Task: estimate the r2SCAN result for a (11-20)-oriented surface of rhombohedral SrMgAuAg (R3m, no. 160) (7.0 Å thick film).
Answer: work function 3.42 eV

Q: What does r2SCAN+SOC give for germanium incorporated on the silicon sublattice (Ge_Si) (next to 5 Si, 4 Ta and 1 W) in monoclinic TaWSi4 (C2/m, no. 12) (substituted fraction x = 1/24)?
A: The density of states within about 0.4 eV of the Fermi level is 0.232 states/eV per atom.

Measurements on ZrIrSi (Pnma) find a band gap of 0 eV (a metal, no gap).
Q: What does PBEsol give for orthorhombic ZrIrSi (Pnma, no. 62)?
A: The computed band gap is 0.00 eV.

Task: estimate the HISS result for the (100) surface of KAuBr3 (C2/m) (5.4 Å film).
Answer: computed smallest direct gap 1.497 eV

Task: estimate the mBEEF result for a neutral iridium vacancy (V_Ir) in tetragonal Ba2IrO4 (I4/mmm, no. 139) (35-atom cell, μi = μi(pure element)) (remark: doubtful: it includes the strain energy of another functional's geometry).
Answer: defect formation energy -0.10 eV

Task: estimate the PBEsol result for LiTlHgTe2 (C2/m).
Answer: mean electron mass 0.18 electron masses

Q: What does GAM give for a (1 0 0)-oriented surface of monoclinic Ca2CuF8 (C2/m, no. 12) (8.9 Å thick film)?
A: The largest spin moment on one atom is 0.472 μB.

Q: What does r2SCAN give for phosphorus incorporated on the sulfur sublattice (P_S) (site 3 of 3) in hexagonal Y3CuGeS7 (P63, no. 173) (substituted fraction x = 1/14)?
A: The net spin moment of the cell is 1 μB and the largest spin moment on one atom is 0.256 μB.

Q: What does BEEF-vdW give for a neutral barium vacancy (V_Ba) (site 1 of 2) in rhombohedral KBa2TlI6 (R3, no. 146) (30-atom cell, μi = μi(pure element)) (remark: doubtful: it includes the strain energy of another functional's geometry)?
A: The defect formation energy is 6.99 eV.

Q: What does r2SCAN give for a (0 1 0)-oriented surface of orthorhombic Mo2Si3Ge (Amm2, no. 38) (6.8 Å thick film)?
A: The mean distance to the nearest neighbour is 2.555 Å, the distance between the film's outermost nuclei is 4.885 Å and the shortest distance between two atoms is 2.491 Å.

Task: estimate the r2SCAN result for nickel incorporated on the iron sublattice (Ni_Fe) (site 2 of 4) in monoclinic Y3TiFe8 (Cm, no. 8) (substituted fraction x = 1/24) (remark: doubtful).
Answer: density of states within about 0.4 eV of the Fermi level 0.575 states/eV per atom, spin polarisation near the Fermi level -43.65 %, net spin moment of the cell 41.42 μB and largest spin moment on one atom 2.668 μB

Q: What does mTASK give for germanium incorporated on the boron sublattice (Ge_B) (site 2 of 2) in triclinic LiZnBO3 (P-1, no. 2) (substituted fraction x = 1/8)?
A: The net spin moment of the cell is 1 μB and the largest spin moment on one atom is 0.359 μB.